Computed values

When YPb2BiO6 in Fm-3m is calculated with PBE, the calculated smallest direct gap is 1.937 eV.
We ran r2SCAN+rVV10 on ordered Ga$_{0.5}$Al$_{0.5}$Bi in P$\bar{4}$m2 and found that its volume per atom is 32.1 Å³ per atom.
We ran PET-OMAD-S (machine-learned potential) on InGa$_3$Al$_3$P$_7$ in Cm and found that its volume per atom is 20.9 Å³ per atom.
When NbTi$_2$Si$_6$ in C222 (-1.5% [010] uniaxial strain) is calculated with PBEsol, the average DOS within approximately ±0.2 eV of the Fermi level is 0.305 states/eV per atom.
When ZrPtSb$_2$Br$_2$ in Pm is calculated with rev-vdW-DF2, the calculated band-gap energy is 0.00 eV.
When Sr$_2$NbSnO$_6$ in P4/mmm is calculated with PBE, the average DOS within approximately ±0.2 eV of the Fermi level is 0.290 states/eV per atom.
When ZrGeO4 (I41/a) is measured, the volume is 10.41 Å³/atom (diffraction). We ran PBEsol on zirconium orthogermanate in P$\bar{4}$2$_1$m and found that its volume per atom is 11.1 Å³ per atom.
Measurements on unstrained Cu2Sb (P4/nmm) find a band gap of 0 eV (a metal, no gap). We ran PBE on cuprostibite (dicopper antimonide) ((001) plane strained biaxially by -1.5%) and found that its calculated band-gap energy is 0.00 eV.
We ran PBEsol on inverse trirutile Mn$_2$TeO$_6$ in P4$_2$/mnm (-3% [110] uniaxial strain) and found that its max. atomic spin moment m$_s$ is 2.916 μB, its energy difference ΔE with respect to the unstrained lattice is 10.62 meV per atom and its applied uniaxial stress (σ > 0 for tension) is -10.72 GPa.
We ran MACE-MPA-0 (machine-learned potential) on KLaNb$_2$O$_6$ in P4/mmm ((100) plane strained biaxially by +0.5%) and found that its volume per atom is 13.6 Å³ per atom.
When FeZnTe$_2$ in P$\bar{4}$m2 ((001) plane strained biaxially by +1.2%) is calculated with rev-vdW-DF2, the volume per atom is 25.2 Å³ per atom.
When barium iron tantalate in P4/mmm is calculated with revTPSS (remark: not the ground state), the total magnetic moment per atom is 0.43 Bohr magnetons per atom.
When Hf$_2$CoNi$_2$Si$_4$ in Imm2 (at 5 GPa) is calculated with PBE, the largest Co–ligand distance in the first coordination shell is 2.602 Å and the volume strain ε$_V$ is -3.810 %.
In the lab, SiC (P63mc) shows a volume of 10.36 Å³/atom (6-layer polytype, diffraction). We ran PET-OMAD-S+D3(BJ) (machine-learned potential) on 6H-SiC in P63mc and found that its volume per atom is 10.2 Å³ per atom.
We ran SevenNet-l3i5 (machine-learned potential) on Mo$_2$ZrSi$_2$ in I4/mmm and found that its C$_{44}$ is 66.48 GPa and its Poisson's ratio (Hill) is 0.366.
When Sc$_2$MnFeSi$_2$ in P$\bar{4}$m2 is calculated with revTPSS, the average DOS within approximately ±0.2 eV of the Fermi level is 0.801 states/eV per atom, the spin polarisation of the electronic states near the Fermi level is -32.65 % and the max. atomic spin moment m$_s$ is 2.127 μB.
We ran PBEsol on Ag$_3$Zn$_3$CdSn in Pmm2 ((100) plane strained biaxially by -1.6%) (remark: doubtful) and found that its energy difference ΔE with respect to the unstrained lattice is 2.771 meV per atom.
We ran PBE on Hf2SnS6 in P-3m1 (remark: doubtful: it includes the strain energy of another functional's geometry) and found that its formation enthalpy is -1.20 eV/atom.
We ran PBEsol on ordered Cd$_{0.5}$Zn$_{0.5}$S in P$\bar{3}$m1 and found that its density is 5.572 g/cm3, its average nearest-neighbor distance ⟨d$_{NN}$⟩ is 2.583 Å, its unit-cell parameter a is 3.680 Å, its c lattice constant is 6.145 Å and its ⟨d$_{NN}$⟩ (Cd site, 4-fold coordination) is 2.707 Å.
We ran PBEsol on Au4CuIn2Sn in Pmm2 (at 12 GPa) and found that its volume per atom is 17.4 Å³ per atom.
When a sheet of Sn$_2$PtS$_2$Se$_4$ (biaxially strained in plane by +0.8%) is calculated with SevenNet-l3i5 (machine-learned potential), the energy difference ΔE with respect to the unstrained lattice is 1.016 meV per atom and the mean normal membrane stress (tension positive) is 0.494 N/m.
We ran rSCAN on a sheet of MoSe2 and found that its E$_{vac}$ − E$_{CBM}$ is 4.08 eV.
We ran MACE-MPA-0 (machine-learned potential) on ScInO$_3$ in Cm and found that its min. optical phonon freq. at Γ (imag. as negative) is 63.88 cm-1.
In the lab, GeSe (Pnma) shows a formation enthalpy of -50.3 kJ/mol, or -0.261 eV/atom (298.15 K, fluorine combustion calorimetry). When rock-salt GeSe in Fm-3m is calculated with PBEsol, the formation enthalpy is -0.25 eV/atom.
When WMo2ReS8 in P3m1 is calculated with PBE, the average DOS within approximately ±0.4 eV of the Fermi level is 0.255 states/eV per atom.
When ordered In$_{0.25}$Ga$_{0.5}$Al$_{0.25}$Sb in R3m (+1.5% [0001] uniaxial strain) is calculated with SevenNet-0 (machine-learned potential), the volume per atom is 31.9 Å³ per atom.
When tetragonal CaMoSe2Cl in I-4m2 (in the CaMoS2Cl lattice) is calculated with LDA, the average DOS within approximately ±0.2 eV of the Fermi level is 0.517 states/eV per atom.
We ran PBE on ScFeTe3 in Pm-3m and found that its density is 5.994 g/cm3, its average nearest-neighbor distance ⟨d$_{NN}$⟩ is 2.770 Å, its unit-cell parameter a is 5.117 Å and its ⟨d$_{NN}$⟩ (Sc site, 12-fold coordination) is 3.618 Å.
When Co$_3$NiSi$_8$ in Cmmm ([100] axis strained by +2%, remaining dimensions unchanged) is calculated with PBE, the average DOS within approximately ±0.4 eV of the Fermi level is 0.292 states/eV per atom, the energy difference ΔE with respect to the unstrained lattice is 4.188 meV per atom and the applied uniaxial stress (σ > 0 for tension) is 5.451 GPa.
We ran HSE06@PBE on γ-Y2Si2O7 in P21/c and found that its calculated band-gap energy is 6.69 eV.
When ordered AgGa$_{0.5}$Al$_{1.5}$ in Pmmm (at 3 GPa) is calculated with PBE, the volume per atom is 19.0 Å³ per atom.
When Pb$_2$BiNbO$_6$ in Pmm2 is calculated with MACE-MPA-0 (machine-learned potential), the volume per atom is 18.0 Å³ per atom.